Computed values

According to HSE06, ordered CuI0.5Br0.5 (space group P3m1, No. 156) has a theoretical bandgap of 2.42 eV.
According to HSE06, Ba4Zn5As2O6 (space group I4/mmm, No. 139) has a theoretical bandgap of 0.00 eV.
According to DD-RSH-CAM with spin-orbit coupling, NaIn2GaF6 (space group Fm-3m) has a theoretical bandgap of 5.19 eV.
At the HSE06 level, CsCl-type RbCl shows a theoretical bandgap of 6.33 eV. In the lab, RbCl (Fm-3m) shows a band gap of 8.3 eV.
According to r2SCAN, Na2Zn2AsP (space group P4mm, No. 99) has a theoretical bandgap of 1.04 eV.
At the DD-r2SCANH with spin-orbit coupling level, TeO2 (space group Fdd2, No. 43) shows a theoretical bandgap of 5.10 eV. Experimentally, TeO2 (amorphous) has an optical gap of 3.79 eV (bulk glass).
According to r2SCAN+rVV10, Li4AgCl5 (space group R-3m, No. 166) has a theoretical bandgap of 3.84 eV.
According to HSE06, Pb6Sn(CO3)7 (space group R3, No. 146) has a theoretical bandgap of 4.40 eV.
According to HSE06, CsSrF3 (space group I4/mcm) has a theoretical bandgap of 8.55 eV.
According to HSE06, Pb2(BO3)F (space group P321, No. 150) has a theoretical bandgap of 3.66 eV.
At the HSE06 level, Sr(PF6)F (space group P21/c, No. 14) shows a theoretical bandgap of 9.14 eV.
According to HSE06 with spin-orbit coupling, InSnSeCl (space group Pmn21, No. 31) has a theoretical bandgap of 1.11 eV.
According to HSE06, MgAlTe2Br (space group P3m1, No. 156) has a theoretical bandgap of 1.93 eV.
At the r2SCAN level, RuRhSi2 (space group P21) shows a theoretical bandgap of 0.00 eV.
At the HSE06 level, AgPb3SbTe5 (space group R3m, No. 160) shows a theoretical bandgap of 0.64 eV.
At the HSE06 level, TlBiCl4 (space group P2/c) shows a theoretical bandgap of 3.85 eV.
According to r2SCAN, BaSiN2 (space group Cmce, No. 64) has a theoretical bandgap of 3.42 eV. Measurements on it find a band gap of 4.1 eV (powder, diffuse reflectance).
At the an optimally tuned hybrid with spin-orbit coupling level, cubic BaSnO3 (space group Pm-3m, No. 221) shows a theoretical bandgap of 3.23 eV. In experiments on BaSnO3 (Pm-3m), the band gap is 2.95 eV (cubic perovskite, single crystal, optical transmission).
According to HSE06, NaMgSb (space group P4/nmm) has a theoretical bandgap of 1.55 eV.
According to rev-vdW-DF2, beta-SnSe (space group Cmcm) has a theoretical bandgap of 0.23 eV. In the lab, SnSe (orthorhombic GeS type, Pnma) shows a band gap of 0.9 eV.
According to HSE06, K2Sb2B2O7 (space group P-3m1, No. 164) has a theoretical bandgap of 3.86 eV.
According to HSE06, CsMnP (space group P4/nmm, No. 129) has a theoretical bandgap of 1.53 eV.
At the r2SCAN level, NbSiB (space group Cmcm, No. 63) shows a theoretical bandgap of 0.00 eV.
According to r2SCAN, zinc-blende NaCl has a theoretical bandgap of 5.55 eV. In experiments on NaCl (Fm-3m), the band gap is 8.97 eV.